diplatinum silicide (Pt2Si) (space group P63/mmc, hexagonal), at 16 GPa by r2SCAN+rVV10 => volume per atom 13.7 A^3/atom [experiment: Pt2Si (I4/mmm) at ambient pressure: volume 15.49 Å³/atom (diffraction)]
C5GeSi4 (space group Cm, monoclinic) by GLLB-SC => directionally averaged hole effective mass (harmonic mean) 0.575 m_0